Simulation summary

HSE06 run on rhombohedral LaGaO3 finished: theoretical minimum direct energy gap = 5.60 eV, theoretical Eg^SOC = 5.47 eV; vs measured: LaGaO3 (Pnma): band gap = 4.4 eV; LaGaO3 (orthorhombic perovskite, Pnma): band gap = 4.4 eV
HSE06 run on MgZnSnO4 (space group P4_322) finished: theoretical minimum direct energy gap = 4.18 eV, theoretical Eg^SOC = 4.00 eV